Simulation summary

Within HSE06, RbLiZnO2 (I-4m2) is found to have a calculated band gap of 3.93 eV.
MgZnO2 (P-3m1) (at 5 GPa) was studied in HSE06, where its calculated band gap equals 3.89 eV. As measured, Mg0.5Zn0.5O (alloy) has a band gap of 4.5 eV (film, metastable solid solution).
Within HSE06, Zn2SnSe4 (I-42m) is found to have a calculated band gap of 2.06 eV.
Within r2SCAN, Si2GeSn (P3m1) is found to have a calculated band gap of 0.00 eV.
Within r2SCAN, Al4PAs3 (Amm2) (at 4 GPa) is found to have a calculated band gap of 1.56 eV.
Sn3Ge8Si (P3m1) (+6.75% shear strain between [11-20] and [0001]) was studied in PBEsol, where its calculated band gap equals 0.00 eV.
Within r2SCAN, Ca2NH (P-3m1) is found to have a calculated band gap of 1.97 eV.
La2Hf2O7 (C2/m) (on the lattice of La2Ti2O7) was studied in GW (G₀W₀@r2SCAN), where its calculated band gap equals 5.28 eV. When La2Hf2O7 (Fd-3m) is measured, the band gap is 5.6 eV (film, photoconductivity).
Within r2SCAN, Cd4SeTe3 (Pm) is found to have a calculated band gap of 0.93 eV.
Within HSEsol, Cd8S6SeTe (R3m) is found to have a calculated band gap of 0.40 eV.
NiGaO3 (P63/mmc) (+1% biaxial strain in the (11-20) plane, other dimensions held) was studied in PBEsol, where its calculated band gap equals 0.00 eV.
Cd2HgZnSe4 (P-4m2) was studied in PBE0@PBE, where its calculated band gap equals 1.75 eV.
CdHgSnSiBi4 (I-4) was studied in PBEsol, where its calculated band gap equals 0.00 eV.
Within HSE06, ZnSe (R3m) is found to have a calculated band gap of 2.37 eV. In experiments on ZnSe (F-43m), the band gap is 2.7 eV (bulk).
Cu2InGaTe4 (I-4) (+1.5% biaxial strain in the (110) plane) was studied in TASK, where its calculated band gap equals 0.78 eV. In the lab, Cu2InGaTe4 (alloy, I-42d) shows a band gap of 1.27 eV (film, optical absorption).
InGaAlN3 (P63mc) was studied in HSE06, where its calculated band gap equals 2.10 eV.
AlBN2 (P3m1) (+2.25% shear strain between [11-20] and [1-100]) was studied in BLYP, where its calculated band gap equals 4.46 eV.
B8 BaO was studied in LDA, where its calculated band gap equals 2.39 eV. When BaO (Fm-3m) is measured, the band gap is 3.95 eV.
Within HSE06, Ba2InO3F (P4/nmm) (+2% biaxial strain in the (001) plane, other dimensions held) is found to have a calculated band gap of 3.44 eV. In the lab, unstrained Ba2InO3F (P4/nmm) shows a band gap of 4.28 eV (powder, diffuse reflectance).
Within RS-DDH, LaTe2 (C2/m) (+1.5% uniaxial strain along [100], other dimensions held) is found to have a calculated band gap of 0.91 eV.
Within HSE06, PdTeSe (P21/c) is found to have a calculated band gap of 0.00 eV.
CdSiP2 chalcopyrite (at 1 GPa) was studied in GW (G₀W₀@HSE06), where its calculated band gap equals 2.02 eV. Measurements on CdSiP2 (I-42d) at ambient pressure find a band gap of 2.2 eV.
Within r2SCAN+rVV10, Ba2Cu2Cd2S5 (C2/m) (+1% uniaxial strain along [001]) is found to have a calculated band gap of 1.55 eV. Measurements on unstrained Ba2Cu2Cd2S5 (C2/m) find a band gap of 2.21 eV (UV-vis diffuse reflectance).
Within r2SCAN, La3AgN3 (P4/mmm) is found to have a calculated band gap of 0.00 eV.